hybrid DFT (HSE06) gives La₄BiTe₃ [Cmmm, No. 65] a lowest Γ-point phonon frequency excluding acoustic modes (imaginary reported as negative) of 47.97 cm-1. PET-OMat-S (machine-learned potential) predicts that Cu₃Co₄Si [I4/mmm, No. 139] has a bulk modulus B_0 of 177 GPa. DFT (r2SCAN) gives SrTa₂O₆ [C2/m, No. 12] (ε_biax = +1.5% in the (100) plane) an electron effective mass m* of 1.16 m_0. PET-OMAD-S (machine-learned potential) gives CsKMgPb [P2₁/m, No. 11] a mean atomic volume of 43 Å^3/atom. DFT (r2SCAN) predicts that SrCaCu₂O₄ [I4/mmm, No. 139] has a formation energy of -2.0 eV atom⁻¹. DFT (LDA) gives C6H4FNO2 [P-1] (at 1.5 GPa) a calculated electronic band gap of 3.4 eV. vdW-DF predicts that WSiO₄ [Pmm2, No. 25] (ordering with Pmm2 symmetry, 40% of pairs unlike) has a density of states within about 0.4 eV of the Fermi energy of 0.230 states/eV per atom. DFT (LDA) predicts that Ca₆As₃P [Cm, No. 8] has a hole effective mass (harmonic mean over directions) of 0.343 m_0. DFT (LDA) gives BaInCuS₃ [Cmcm, No. 63] a mean atomic volume of 21 Å^3/atom. PET-OMat-S (machine-learned potential) gives Ca₂Fe₂Ga₂C [C2/m, No. 12] a mean atomic volume of 17 Å^3/atom. rVV10 gives C₄H₁₀Se [P1, No. 1] (ε_biax = +1% in the (010) plane) a calculated electronic band gap of 3.3 eV. vdW-DF3-opt2 predicts that Pb₄Cu₄TeSSe₄ [P1̄, No. 2] (ε_biax = -2.4% in the (100) plane) has a mean atomic volume of 23 Å^3/atom. PBEsol+DMFT predicts that VAs [I4₁md, No. 109] has a calculated electronic band gap of 0.0 eV. In the lab, VAs (Pnma) shows a band gap of 0 eV (metallic, no gap). DFT-PBEsol predicts that HfW₃C₂N₂ [R3̄m, No. 166] has a mean atomic volume of 11 Å^3/atom. DFT-PBEsol predicts that AgAlClBr₃ [P1, No. 1] has a mean atomic volume of 31 Å^3/atom. DFT (r2SCAN) predicts that HfN [P6̄2m, No. 189] (ε_biax = +3% in the (0001) plane) (remark: doubtful: the average over energy may be far from the value at the Fermi level itself, and can even change the other way) has a density of states within about 0.2 eV of the Fermi energy of 0.619 states/eV per atom. MACE-MPA-0 (machine-learned potential) predicts that MoRu₆Co [Cmm2, No. 35] (+0.8% [010] uniaxial strain) has a strain-induced change in total energy of 1.327 meV atom⁻¹ and a uniaxial normal stress (compression negative) of 3.845 GPa. SevenNet-l3i5 (machine-learned potential) gives Cu2InAlO4 [P2/m] a formation energy of -1.6 eV atom⁻¹. SCAN predicts that TaCo [P4/mmm] (on the lattice of TaPd) has a magnetization M of 0.6 μB per atom. DFT (r2SCAN) gives BeAsP [Pna2₁, No. 33] a mean atomic volume of 18 Å^3/atom. optPBE-vdW predicts that CaEu2Al6Ge6 [P-31m] has a magnetization M of 0.9 μB per atom. DFT (r2SCAN) predicts that PbZn₃SSe₃ [Pmm2, No. 25] (under uniaxial strain of +1.5% in the [010] direction, other dimensions fixed) has an electron effective mass m* of 0.28 m_0. DFT (LDA) gives Rb2AuCuTe2 [C2/m] a hole effective mass (harmonic mean over directions) of 0.550 m_0. DFT-PBEsol gives LiLa₂CuO₂S₂ [P4̄m2, No. 115] an ε_s of 19.